Computed values

Formula	Symmetry	System	Method	Remark	Result	lab value
monoclinic K2AsGeH	P21/m, #11	-	rev-vdW-DF2	-	E_form -0.34 eV atom⁻¹	-
C18H14N2S4	P21/c	-1% biaxial strain in the (100) plane	HSE06+D3(BJ)	doubtful	conduction-band effective mass 2.51 m0	-
orthorhombic Cu2CdSiS4	Pmn21, #31	-	DFT (PBEsol)	-	volume per atom 18.8 Å³/atom	volume 19.24 Å³/atom (diffraction)
tetragonal Ti2FePd9	P4/mmm, #123	-	hybrid DFT (HSE06)	-	calculated band gap 0.00 eV	-
HfRh3B	Pm-3m	-	DFT (PBEsol)	-	volume per atom 13.5 Å³/atom	-
tetragonal Mn4Co5	I4/mmm, #139	-	DFT (r2SCAN)	-	bulk modulus 147 GPa	-
rhombohedral Ta5CN4	R-3m, #166	at a pressure of 6 GPa	DFT (PBEsol)	-	calculated band gap 0.00 eV	-
tetragonal Sn2CdBi2	I4/mmm, #139	-	r2SCAN+SOC	doubtful: it includes the strain energy of another functional's geometry	E_form 0.23 eV atom⁻¹	-
Mn3Al5	Cmmm	-	SevenNet-0 (machine-learned potential)	doubtful: it relaxed to a cell whose proportions differ from the given one's by over 8%	E_form -0.27 eV atom⁻¹	-
orthorhombic PbHg3STe3	Pmm2, #25	-	hybrid DFT (HSE06)	doubtful: it includes the strain energy of another functional's geometry	E_form -0.25 eV atom⁻¹	-
cubic RbHgBr3	Pm-3m, #221	-	PET-OMAD-S (machine-learned potential)	-	E_form -1.08 eV atom⁻¹	-
tetragonal CaIn2As	P4/mmm, #123	-	hybrid DFT (HSE06)	-	E_form -0.44 eV atom⁻¹	-
orthorhombic B3AlNP3	Amm2, #38	-	SevenNet-0 (machine-learned potential)	-	bulk modulus 142 GPa	-
W4CoGaS8	F-43m	-	MACE-MPA-0 (machine-learned potential)	-	bulk modulus 158 GPa	-
orthorhombic AuTl	Pnma, #62	-	DFT (r2SCAN)	-	electronic density of states near the Fermi level (within about 0.2 eV) 0.304 states/eV per atom	-
tetragonal Fe8GaC4	I4/m, #87	-	DFT (r2SCAN)	-	electronic density of states near the Fermi level (within about 0.4 eV) 0.683 states/eV per atom; degree of spin polarisation around EF -64.86 %; maximum atom-resolved spin moment 1.939 μ_B	-